1T-hafnium(IV) sulfide, isolated sheet, 1-layer slab by DFT-LDA -> calculated electronic band gap 1.0 eV; vs experiment: bulk HfS2 (P-3m1): band gap 2.02 eV (300 K, transmittance and thermoreflectance)
InGaN2 [P3m1] by HSE06@PBE -> calculated electronic band gap 1.4 eV; vs experiment: In0.5Ga0.5N (alloy, wurtzite, P63mc): band gap 1.75 eV (film, 295 K, optical absorption)
Au2PbPSb [Amm2] by DFT-LDA -> calculated electronic band gap 0.0 eV
ordered Zr0.5Ti0.5Ge0.5Si1.5 [C2], (100) slab, thickness t = 8.6 Å by DFT-LDA -> calculated electronic band gap 0.0 eV
baddeleyite-type TiO2 [P21/c] by r2SCAN meta-GGA -> calculated electronic band gap 2.6 eV; vs experiment: TiO2 (phase not stated): band gap 3.1 eV (298 K)
ordered GaTe0.5Se0.5 [P3m1], isolated sheet, 2 ML by r²SCAN+D3(BJ) -> calculated electronic band gap 1.3 eV; vs experiment: GaTe0.5Se0.5 (alloy, monoclinic, C2/m): band gap 1.8 eV (nanostructure, photoluminescence)
tetragonal hafnium(IV) oxide by r²SCAN+D3(BJ) -> calculated electronic band gap 5.3 eV; vs experiment: HfO2 (monoclinic, P21/c): band gap 5.8 eV
ordered Sn0.5Ge0.5S0.5Se1.5 [Pm], isolated sheet, 1-layer slab by SCAN -> calculated electronic band gap 0.5 eV
ordered In0.5Al0.5N [Cm] by HSE06@PBE -> calculated electronic band gap 2.3 eV; vs experiment: In0.5Al0.5N (alloy, wurtzite, P63mc): optical gap 2.56 eV (film, sputtered on sapphire, degenerate n-type 10^20-10^21 cm-3, Burstein-Moss shifted)
Ag, (0001) film, about 10 Å thick, with Al for the outermost Ag by DFT (PBE) -> calculated electronic band gap 0.0 eV
ordered W0.5Mo0.5S0.5Te1.5 [Cm], isolated sheet, 2 ML by r²SCAN+rVV10 -> calculated electronic band gap 0.8 eV
ordered Mg0.25Cd0.25Zn0.5Te [Cm], (010) slab, thickness t = 8.8 Å by PBE0@PBE -> calculated electronic band gap 3.3 eV
rock-salt BaSe [Fm-3m], (110) surface, 9.4 Å film by HSE06@PBE -> calculated electronic band gap 2.8 eV; vs experiment: bulk BaSe (Fm-3m): band gap 3.7 eV
ordered CdS0.75Se0.25 [P3m1], (11-20) slab, thickness t = 10.6 Å by r2SCAN meta-GGA -> calculated electronic band gap 2.0 eV
Pt3S2Se4 [Cm] by DFT-LDA -> calculated electronic band gap 0.0 eV
ordered Si1.5Ge0.5C [P21] by GFN1-xTB (tight binding) -> calculated electronic band gap 0.0 eV
Ti2WVO8 [Cm] by HSE06 hybrid DFT -> calculated electronic band gap 0.0 eV
zinc-blende GaAs [F-43m] by SCAN -> calculated electronic band gap 0.8 eV; vs experiment: band gap 1.42 eV (sphalerite, 298 K)
WSSe [P-3m1], sheet, 1 layer by HSE06 hybrid DFT (remark: doubtful: the step to a band edge, which was taken from another method's bands, may not hold here) -> calculated electronic band gap 2.4 eV; vs experiment: WSSe (P3m1): optical gap 1.84 eV (film, 1 layer, photoluminescence band centre)
orthorhombic palladium disulfide by rev-vdW-DF2 -> calculated electronic band gap 0.0 eV; vs experiment: band gap 0.7 eV
CaPbTe2, (11-20) thin film, ~9 Å slab cut parallel to {110} of the cubic parent structure, with S occupying the outermost Te sites by HSE06@PBE -> calculated electronic band gap 2.1 eV
ordered Na0.25Li0.75F [Pm-3m] by DFT (PBEsol) -> calculated electronic band gap 7.6 eV
ordered Sc0.5Al0.5N [P4/mmm], (110) slab, thickness t = 8.5 Å by HSE06 hybrid DFT -> calculated electronic band gap 2.6 eV
C (carbon) [Fmmm] by DFT-LDA -> calculated electronic band gap 0.0 eV; vs experiment: C (diamond, Fd-3m): band gap 5.45 eV (undoped)